Computed values

DFT-r2SCAN gives HfSiO4 (space group R-3m) an electron effective mass of 0.87 m_0.
MACE-MPA-0 (machine-learned potential) predicts that LuSi₂NbO₈ (space group I-4m2) has a frequency of the lowest Γ-point optical mode (negative values denote imaginary frequencies) of 136.2 cm-1.
DFT-PBE gives GaAlBAs₃ (space group P3m1) (+1.6% biaxial strain in the (0001) plane, other dimensions held) an average nearest-neighbour interatomic distance of 2.306 Å, a shortest Al–X distance (X in the first shell) of 2.434 Å and a d_max from Al to its first coordination shell of 2.474 Å.
MACE-MPA-0 (machine-learned potential) gives Ge₅Si₂C (space group P3m1) (+1.5% uniaxial strain along [11-20]) an E_strained − E_unstrained of 1.364 meV atom⁻¹ and a longitudinal stress in uniaxial tension (+) or compression (−) of 1.486 GPa.
PBE+D3(BJ) gives MgSnO₂ (space group I4mm) an atomic volume of 17 Å³/atom.
PBE+U predicts that Na₈Ag₆Fe₂O₉ (space group P-3) has a unit-cell parameter a of 6.582 Å and a c lattice constant of 10.10 Å.
In experiments on ZnSe (F-43m), the formation enthalpy is -163 kJ/mol (298 K). revPBE gives sphalerite ZnSe an enthalpy of formation of -0.7 eV per atom.
PET-OMat-S (machine-learned potential) gives Cr2AlAs (space group P21) (+1.5% biaxial strain in the (100) plane) an E_strained − E_unstrained of 4.050 meV atom⁻¹ and an average in-plane stress (tensile positive) of 3.158 GPa.
PET-OMat-S (machine-learned potential) gives ordered AlSb₀.₅As₀.₅ (space group P-4m2) (remark: without LO-TO splitting) a highest optical phonon frequency at Γ of 349 cm-1.
LAK gives SnSi₂CGe₂ (space group I-4m2) an enthalpy of formation of 0.5 eV per atom.
DFT-PBE predicts that ScAlO₃ (space group R3c) (remark: without LO-TO splitting) has a highest optical phonon frequency at Γ of 683 cm-1.
DFT-PBEsol gives BaMnPd₂ (space group P4/mmm) (on the lattice of BaMnAu2) an electronic DOS in a window of about ±0.2 eV centered on the Fermi energy of 0.490 states/eV per atom, an average electron speed at the Fermi level of 4.475 10⁵ m/s, a spin polarization near the Fermi level of 11.09 % and a maximum local spin moment of 4.076 μ_B.
DFT-HSE06 predicts that La₂ScAlO₆ (space group C2/m) (-1.5% biaxial strain in the (100) plane) has a calculated smallest direct gap of 5.697 eV.
DFT-r2SCAN predicts that SmRh₂InBi (space group I4mm) has an electronic DOS in a window of about ±0.2 eV centered on the Fermi energy of 1.119 states/eV per atom, a spin polarization near the Fermi level of 62.24 % and a maximum local spin moment of 5.422 μ_B.
DFT-PBEsol gives LaFeO₃ (space group Pm-3m) (at 3 GPa) a calculated band-gap energy of 0.0 eV.
DFT (LDA) predicts that K₃InCl₆ (space group Fm-3m) has an electron effective mass of 0.43 m_0.
When ZnTe (F-43m) is measured, the volume is 28.22 Å³/atom (diffraction). DFT (LDA) gives ZnTe (space group R3m) an atomic volume of 28 Å³/atom.
DFT-r2SCAN predicts that Nb₂W₅ (space group C2/m) (+2% uniaxial strain along [100], other dimensions held) has a calculated band-gap energy of 0.0 eV.
PET-OMat-S (machine-learned potential) predicts that Cu4As2S (space group P4/mmm) has an elastic tensor component C11 of 142.3 GPa, an elastic tensor component C12 of 59.20 GPa, an elastic tensor component C13 of 47.56 GPa, an elastic tensor component C33 of 160.4 GPa and an elastic tensor component C44 of 4.87 GPa.
DFT-PBE predicts that Ge₃C (space group P3m1) has an atomic volume of 19 Å³/atom.
AM05 gives Mn₂Co₂N (space group P4/mmm) a total magnetic moment per atom of 1.3 μB/atom.
PBE0@PBE predicts that a nanosheet of ordered As₂Se₁.₅S₁.₅ has a calculated smallest direct gap of 3.433 eV.
DFT-PBEsol predicts that HfSi₅C₅Sn (space group P3m1) (at 5 GPa) has an atomic volume of 13 Å³/atom.
AM05 gives ordered Hf₀.₂₅Ti₀.₇₅N (space group Cmmm) an electronic DOS in a window of about ±0.2 eV centered on the Fermi energy of 0.420 states/eV per atom.
CHGNet 0.3.0+D3(BJ) (machine-learned potential) gives ceria (CeO₂) (+1% biaxial strain in the (111) plane) an E_strained − E_unstrained of 1.506 meV atom⁻¹ and an average in-plane stress (tensile positive) of 1.903 GPa.
DFT-PBE gives cubic perovskite BaTiO₃ (+5.4% shear strain between [001] and [110]) an E_strained − E_unstrained of 14.38 meV atom⁻¹ and a shear stress τ of 6.562 GPa.
DFT-PBEsol gives B4N3P (space group Cm) (-0.75% biaxial strain in the (001) plane) a frequency of the lowest Γ-point optical mode (negative values denote imaginary frequencies) of 288.6 cm-1, a mean electronic dielectric constant ε∞ of 6.840 and a long-wavelength index of refraction (isotropic average) of 2.615.
DFT-PBEsol predicts that Ag5CuSn2 (space group Pmm2) (-1.5% uniaxial strain along [100]) has a d_max from Cu to its first coordination shell of 2.994 Å and an avg. transverse strain εT of 0.553 %.
When Al (Fm-3m) is measured, the volume is 16.41 Å³/atom (diffraction). DFT-r2SCAN gives hcp Al (space group P6₃/mmc) an atomic volume of 16 Å³/atom.
Stillinger-Weber (force field) predicts that CdHgSeTe (space group P3m1) has an atomic volume of 31 Å³/atom.
WC gives ordered Hf₀.₅Zr₀.₅N (space group C2/m) an electronic DOS in a window of about ±0.2 eV centered on the Fermi energy of 0.258 states/eV per atom.
DFT-PBE gives RuTiS4 (space group Cmmm) (at 2.5 GPa) a calculated band-gap energy of 0.0 eV.